Calculated properties

When Al substituting for Cu (4-fold site) in alpha-Cu3V2O8 [P-1] (1 in 6) is calculated with HSE06 hybrid DFT (remark: doubtful: a hybrid seldom loses a moment, so this one has probably kept a false state from its start), the calculated widest gap near the Fermi level is 2.062 eV, the calculated gap between filled and empty levels is 0.438 eV, the net spin moment of the cell is 0.000 μB and the largest spin moment on one atom is 0.754 μB. In experiments on undoped Cu3V2O8 (P-1), the band gap is 2.18 eV (powder, diffuse reflectance).